Compound  Symmetry  Theory  Volume [Å³/atom]  experiment
Ge2N2O  Cmc21  SevenNet-0 (machine-learned potential)  14.3  volume = 13.68 Å³/atom (diffraction)